{"formula": "AlGa5Te3Se3", "case": "2D form", "xc": "LDA", "remark": "doubtful", "EA [eV]": 3.64}
{"formula": "2H-molybdenum ditelluride", "sg": "P63/mmc", "case": "2D form, 1L", "xc": "HSE06@PBE", "EA [eV]": 3.30, "measured": "MoTe2 (P63/mmc): electron affinity 4.14 eV (film, 5.6 nm, UPS valence edge combined with the Tauc gap)"}